crystal, symmetry, case, experimental value, functional, result
Ba3Sc2O5F2, I4/mmm, -, -, an optimally tuned hybrid with spin-orbit coupling, calculated band gap 6.4 eV
RbAg2VSe3S, C2, -, -, r2SCAN, volume 28 Å³/atom
SrHf3N4, R-3m, -, -, r2SCAN, formation energy -1.8 eV/atom
CsScHf3N5, R3m, (0001) surface, -, r2SCAN+rVV10, surface energy 0.2 J/m2
ZnSO4, Pnma, -, volume 11.48 Å³/atom (diffraction), HSE06, volume 12 Å³/atom
RbKNa2Bi2Si2O7(CO3)2, P1, -, -, r2SCAN+rVV10, formation energy -2.1 eV/atom
LaScSe3, Pnma, -, -, r2SCAN+rVV10, density 5.45 g/cm³; energy above competing phases -9 meV/atom; cohesive energy 5.49 eV/atom
Ba-Pt-In compound BaPtIn2, Cmcm, -, -, r2SCAN, bulk modulus 51 GPa
potassium copper vanadium oxide K2CuV2O8, P2_1, element: O, -, r2SCAN+U, energy of a vacancy of O in a face -1.23 eV
Ca7Pb2Ge7F48, R3, -, -, HSE06, calculated band gap 4.8 eV
gallium molybdenum oxide GaMoO3, C2/m, -, -, r2SCAN+U, bulk modulus 169 GPa
barium oxide Ba2O, P-3m1, (11-21) slab, -, r2SCAN+rVV10, surface energy 0.3 J/m2
ThB4O8, C2/m, (021) surface, -, r2SCAN, surface energy 0.7 J/m2
LiAgAuTaO4, P2/c, -, -, HSE06, formation energy -1.7 eV/atom
MnGa15As15Se, R3m, -, -, HSE06, calculated band gap 1.3 eV
Cs2AsSe2, C2/m, -, -, HSE06+D3, calculated least direct gap 2.28 eV; density 4.51 g/cm³
ordered MoTe1.5Se0.5, Pm, -, -, r2SCAN+rVV10, bulk modulus 39 GPa
potassium barium magnesium arsenide KBaMg3As3, P4/nmm, -, -, r2SCAN+rVV10, bulk modulus 40 GPa
ordered Mg0.5Zn0.5Se2, P2_1/c, (100) slab, -, r2SCAN, surface energy 0.3 J/m2
Ti-Cu-Au compound Ti3CuAu2, P4/nmm, -, -, r2SCAN, bulk modulus 154 GPa
Li-Th-Pt-In compound LiThPtIn, F-43m, -, -, r2SCAN, magnetic moment 0.0 μB/atom
MgAs2O5, P-1, -, -, r2SCAN, volume 15 Å³/atom
CdSb2O6, Pnma, -, -, r2SCAN+rVV10, volume 12 Å³/atom
CsRu3O6, P21/m, -, -, r2SCAN, volume 17 Å³/atom